DFT-PBEsol run on Sc₃Sn (Pm-3m) finished: volume = 22.0 Å³/atom
HSE06+D3 run on C₁₀H₉BrClNO₂ (P2₁) finished: lattice constant a = 5.940 Å, lattice constant b = 7.681 Å, lattice constant c = 11.43 Å, density = 1.861 g/cm³, mean distance to the nearest neighbour = 1.191 Å, β of the conventional cell = 96.13 °; vs experiment: a = 5.928, b = 7.668, c = 11.353 Å (single crystal, 110 K, single-crystal X-ray diffraction, on the paper's own axes)
PET-OMat-S (machine-learned potential) run on CoIr₆Ru (P4/mmm) finished: volume = 14.0 Å³/atom
DFT-PBEsol run on Cu₃S₄Sb (Amm2), Ima2-ordered (remark: doubtful: a label or description may not fit the structure that was computed) finished: energy of formation = -0.23 eV/atom; vs experiment: Cu3S4Sb (I-42m): formation enthalpy = -200 kJ/mol (298 K, EMF)
PET-OMAD-S (machine-learned potential) run on N₅Sc₄Zr (I4/m) finished: shear modulus (Hill average) = 170.4 GPa, Young's modulus (Hill average) = 398.8 GPa, elastic constant C11 = 432.8 GPa, elastic constant C12 = 87.07 GPa, elastic constant C13 = 83.00 GPa, elastic constant C33 = 443.4 GPa
TM run on Sc4HfCd5 (P4/mmm) finished: volume = 21.2 Å³/atom
DFT-PBEsol run on MoPt₃ (Pmmm) finished: volume = 14.9 Å³/atom
DFT-PBEsol run on Ga₂Mg₆Zn (P-62m) (remark: without LO-TO splitting) finished: top optical phonon = 251 cm-1
DFT-r2SCAN run on Al₄Co₂Ni₃Pt₃ (Pm), 15 GPa finished: net moment = 0.29 μB/atom
r2SCAN+D3(BJ) run on Al₂SSe (P-3m1) finished: calculated smallest direct gap = 2.719 eV
DFT-PBEsol run on BiO₆Pb₂Sc (Fm-3m) finished: mean electron mass = 0.41 m_e
HISS run on At₂Zn (I-42d) finished: lowest optical phonon at the zone centre (negative if imaginary) = 28.32 cm⁻¹
N12 run on BaBiHg₂Sb (P2₁/m) finished: density of states within about 0.2 eV of the Fermi level = 0.380 states/eV per atom
SevenNet-l3i5 (machine-learned potential) run on FePSb (Pmn2₁) finished: energy of formation = -0.22 eV/atom
DFT-r2SCAN run on Ga2Si2O7 (C2/m), -3.6% uniaxial strain along [001] finished: longest distance from Si to its first shell of neighbours = 1.630 Å, mean transverse strain = 1.163 %
SOGGA run on Co₄NiSi₅ (P4/m) finished: density of states within about 0.2 eV of the Fermi level = 0.580 states/eV per atom, spin polarisation near the Fermi level = -0.21 %, largest spin moment on one atom = 0.145 μB
PET-OMAD-S (machine-learned potential) run on C₃Ge₄PbSi₆ (Imm2) finished: volume = 17.4 Å³/atom
DFT-r2SCAN run on Co₅Ge (P-3m1), 5 GPa finished: volume = 11.1 Å³/atom
MS-B86bl run on Al₆MgSc (P4/mmm), +0.5% (001) biaxial strain finished: density of states within about 0.2 eV of the Fermi level = 0.411 states/eV per atom, energy relative to the unstrained cell = 1.100 meV/atom, mean in-plane stress, positive in tension = 0.876 GPa
DFT-PBEsol run on Ni₇Si (Fm-3m), uniaxial [111] strain of -2.4% finished: density of states within about 0.2 eV of the Fermi level = 1.254 states/eV per atom, spin polarisation near the Fermi level = -62.25 %, largest spin moment on one atom = 0.575 μB, energy relative to the unstrained cell = 6.886 meV/atom, uniaxial stress, positive in tension = -8.748 GPa
HSE12 run on Ag₈Ni (I4/mmm), +1.5% (001) biaxial strain finished: density of states within about 0.2 eV of the Fermi level = 0.225 states/eV per atom, energy relative to the unstrained cell = 1.189 meV/atom, mean in-plane stress, positive in tension = 0.780 GPa
PET-OMAD-S (machine-learned potential) run on As₆Cu₆Hf₂Ta (P-31m), +1.5% (11-20) biaxial strain finished: volume = 16.5 Å³/atom
r2SCAN+rVV10+SOC run on C₅H₁₀N₂NiO₈ (P-1), 2 GPa finished: largest spin moment on one atom = 1.694 μB, largest orbital moment on one atom, in size = 0.079 μB
PBE0 run on BaO₁₂Sr₃Zr₄ (P-42m), -0.5% (001) biaxial strain finished: calculated smallest direct gap = 5.911 eV